r2SCAN predicts that Pt3Mg6Pr in Amm2, orthorhombic has a formation energy per atom of -0.66 eV atom⁻¹. r²SCAN+rVV10 gives PbBaBr4 in P21/m, monoclinic a total magnetic moment per atom of 0.00 Bohr magnetons per atom. r²SCAN+U gives NiCaO2 in R-3m, rhombohedral a D_calc of 4.88 g/cm^3 and an E_hull (compound itself excluded from the hull) of 57 meV/atom. r²SCAN+U+rVV10 predicts that MoTcCl7 in C2/m has a D_calc of 3.33 g/cm^3 and an E_hull (compound itself excluded from the hull) of 3 meV/atom. HSE06 gives CoO in P63/mmc a maximum atomic magnetic moment μ_max of 2.58 μB, a μ_0M_s of 0.00 T and an energetic preference for ferromagnetism over the lowest-lying alternative ordering of -92 meV per magnetic atom. In experiments on CoO (NaCl type), the ordered moment is 3.8 μB (for Co, low temperature, type 2 structure, moment 11.5 deg from [001], neutron diffraction). the RPA on formation and cohesion (on PBEsol's orbitals) predicts that RhSc2Si2 in C2/m, monoclinic has a RPA formation energy of -0.98 eV atom⁻¹ and a cohesive energy E_coh from ACFDT-RPA of 5.25 eV atom⁻¹. r2SCAN predicts that Mn7Ti6H2 in C2, monoclinic has a cell volume per atom of 13.1 Å3/atom. r2SCAN gives MgBaSi in P63/mmc, hexagonal a D_calc of 3.44 g/cm^3 and a cohesive energy (E_coh) of 3.19 eV atom⁻¹. Experimentally, MgBaSi (anti-PbFCl type, P4/nmm) has a density of 3.76 g/cm³ (from cell volume, X-ray). r2SCAN predicts that LaRhPtGeSi in P4/nmm has a cell volume per atom of 18.5 Å3/atom. r2SCAN gives Ti2SiP in P21/m, monoclinic a total magnetic moment per atom of 0.00 Bohr magnetons per atom. r2SCAN predicts that B2 AlRu in Pm-3m, cubic has a modulus of elasticity in shear of 116 GPa and a Young's modulus of 297 GPa. Measurements on it find a shear modulus of 106 GPa (polycrystal, experimental column of Table 8) and a Young's modulus of 267 GPa (B2). G₀W₀@r²SCAN predicts that BiAu2Cs2 in P-3m1, trigonal (start: r²SCAN) has a lowest direct E_g^QP (G0W0 from r2SCAN) of 2.14 eV and an offset of the smallest direct gap above the band gap in G0W0 starting from r2SCAN of 0.08 eV. PBE predicts that SnMnLi2S4 in Pc, monoclinic has a maximum atomic magnetic moment μ_max of 4.01 μB, a μ_0M_s of 0.00 T and an energetic preference for ferromagnetism over the lowest-lying alternative ordering of -15 meV per magnetic atom. r2SCAN predicts that Co3Hf in P-4m2, tetragonal has a maximum atomic magnetic moment μ_max of 1.85 μB, a μ_0M_s of 0.88 T, an absolute value of the spin polarization at E_F of 34 % and an energetic preference for ferromagnetism over the lowest-lying alternative ordering of 39 meV per magnetic atom. Experiment gives Co3Hf (C15, Fd-3m) a saturation moment per atom of 0.09 μB. PBE gives U2CaRbSe4 in R-3m, rhombohedral a formation energy per atom of -1.31 eV atom⁻¹. r²SCAN+rVV10 gives OsPbCl6 in R-3, rhombohedral a total magnetic moment per atom of 0.00 Bohr magnetons per atom. the Wannier-Mott model (on r²SCAN's masses and permittivity) predicts that GaLuN2 in P3m1, trigonal has a calculated exciton binding energy E_b accounted for in the optical band gap of 0.04 eV. r²SCAN+rVV10 gives NiIr2Zn5 in Pbam a cell volume per atom of 13.0 Å3/atom. r2SCAN gives Mo3WO12 in Cm, monoclinic a cell volume per atom of 13.0 Å3/atom. r²SCAN+U gives RuCo6Li13O20 in P1, triclinic a D_calc of 4.44 g/cm^3 and an E_hull (compound itself excluded from the hull) of 20 meV/atom. r2SCAN predicts that NaSnBi in P63mc has a cell volume per atom of 33.3 Å3/atom. PBE predicts that BiNaS2 in Fd-3m, cubic has a total magnetic moment per atom of 0.00 Bohr magnetons per atom. rev-vdW-DF2 gives Bi4Pt3Te2 in P31m, trigonal a D_calc of 11.58 g/cm^3, an E_hull (compound itself excluded from the hull) of 15 meV/atom and a DOS at E_F of 0.42 per eV per atom. r²SCAN+rVV10 predicts that PtAcSb in P63/mmc, hexagonal has a bulk elastic modulus of 94 GPa. r2SCAN gives Ag2CsF7 in C2/c, monoclinic a formation energy per atom of -1.63 eV atom⁻¹. r²SCAN+rVV10 gives Bi2CaCl2 in P-3m1, trigonal a total magnetic moment per atom of 0.00 Bohr magnetons per atom. r2SCAN gives NiLiKO2 in P4/nmm, tetragonal a cell volume per atom of 16.2 Å3/atom. r2SCAN gives KNiPO4·H2O in Pmn21 a total magnetic moment per atom of 0.00 Bohr magnetons per atom. r2SCAN predicts that Mn2ZrW2I14 in P1 has a cell volume per atom of 38.2 Å3/atom. r²SCAN+rVV10 predicts that AlLiTe2 in Cc, monoclinic has a D_calc of 4.04 g/cm^3 and a cohesive energy (E_coh) of 3.42 eV atom⁻¹. G₀W₀@r²SCAN gives SrBaLi2H6 in Fm-3m, cubic a calculated E_g,dir − E_g (G0W0, no excitonic effects) of 0.00 eV. LDA against the same mixture predicts that MnPO3F in P63mc, hexagonal (compare: mixture) has a LDA decomposition energy (compound minus competing-phase mixture) of 9 meV/atom.